DFT results

According to the study of doping limits (r²SCAN+rVV10, against HSE06's band edges), MgZnTe2 [R3m] has an n-type dopability limit below the conduction-band minimum (CBM) of 0.09 eV.
According to DFT (PBEsol), orthorhombic Ti4SiB7 [Cmcm] has a density of 4.54 g/cm3, a decomposition energy (negative if stable) of 41 meV atom⁻¹ and a N(EF) of 0.18 per eV per atom.
According to r²SCAN+D4, a trigonal SbTe2(20-21) slab [P-3m1] has a workfunction of 4.78 eV.
At the DD-r²SCANH with spin-orbit coupling level, BeMoO4 [I-4] shows an Eg^dir − Eg (DD-r2SCANH) of 0.00 eV.
At the r²SCAN+rVV10 level, rhombohedral Sc2GeTe4 [R-3m] shows a density of 5.49 g/cm3, a decomposition energy (negative if stable) of 76 meV atom⁻¹ and a cohesive energy per atom of 4.19 eV/atom.
According to r²SCAN+U, under hydrostatic pressure, NiAl2GeO6 [R3] has a bulk modulus K under hydrostatic loading of 237 GPa.
According to HSE06 hybrid DFT, tetragonal PtPb2Bi2 [P4bm] has a calculated E_gap of 0.00 eV.
At the r2SCAN meta-GGA level, LuYO3 [P63cm] shows a magnetization M of 0.00 μB per atom.
At the r²SCAN+rVV10 level, a tetragonal V2Ga5(210) slab [P4/mbm] shows a surface energy γ of 1.67 J m-2.
According to DFT-LDA, tetragonal Sc4Zr2Cu8Be12Zn3 [I4/mmm] has a mean energy for a set of vacant lattice sites of 1.84 eV.
At the r2SCAN meta-GGA level, L12 Ni3Ge [Pm-3m] shows a magnetization M of 0.00 μB per atom.
At the r²SCAN+rVV10 level, α-lanthanum(III) sulfide shows a magnetization M of 0.00 μB per atom.
At the r2SCAN meta-GGA level, hexagonal WRe2C2 [P63/mmc] shows a bulk modulus K of 416 GPa.
According to HSE06 hybrid DFT, monoclinic Li4Ca3Si2N6 [C2/m] has a calculated E_gap of 3.79 eV.
At the r2SCAN meta-GGA level, Sc8Hf6N9 [R-3m] shows an elastic shear modulus of 121 GPa and a Young's modulus of elasticity of 295 GPa.
According to r2SCAN meta-GGA, a tetragonal Ni3CuZn4(110) slab [P4/mmm] (nonmagnetic calculation) has a workfunction of 4.58 eV.
At the r2SCAN meta-GGA level, trigonal FeNi9Ga2 [P-3m1] shows a magnetization M of 0.61 μB per atom.
According to RPBE, an orthorhombic YNiSi3(131) slab [Cmmm] has a DFT-RPBE adsorption energy E_ads of H of -0.05 eV, an energy of adsorption of CH3 (GGA-RPBE) of 0.47 eV and a ΔE(*H) − ΔE(*CH3) (GGA-RPBE) of -0.52 eV.
According to r2SCAN meta-GGA, tetragonal Hf4N5 [I4/m] (slab: large) (remark: −0.34 eV on another face) has a H adsorption energy (r2SCAN) of -0.08 eV.
According to a learned potential, on slabs that it relaxed and DFT didn't, hexagonal perovskite barium nickel trioxide has a ⟨γ⟩_Wulff (MLIP-relaxed slabs, not DFT-relaxed) of 1.03 J m-2, a percentage area of the dominant form in the equilibrium habit, from slabs optimised with a machine-learned interatomic potential and not DFT of 65 %, a flatness of the equilibrium crystal shape from slabs relaxed with a machine-learning potential rather than DFT of 1, an elongation of the equilibrium crystal shape from slabs relaxed with a machine-learned potential rather than DFT of 2.11 and a Wulff particle sphericity Ψ (surface slabs relaxed by a machine-learning force field, not DFT) of 0.87.
At the GW (G0W0@r²SCAN) level, rhombohedral InTi2(PO4)3 [R-3c] (start: r²SCAN) shows a calculated E_gap of 4.18 eV.
According to r2SCAN meta-GGA, monoclinic KTlYInSe4 [P2/m] has a density of 5.56 g/cm3, a decomposition energy (negative if stable) of 53 meV atom⁻¹ and a cohesive energy per atom of 3.76 eV/atom.
According to r²SCAN+rVV10, K2MoO4 [Fd-3m] has an atomic volume of 17.1 Å³/atom. When K2MoO4 (C2/m) is measured, the volume is 18.21 Å³/atom (diffraction).
According to DFT (PBEsol), hexagonal Mg2Tc3Ge [P63/mmc] has a density of 7.16 g/cm3 and a N(EF) of 0.70 per eV per atom.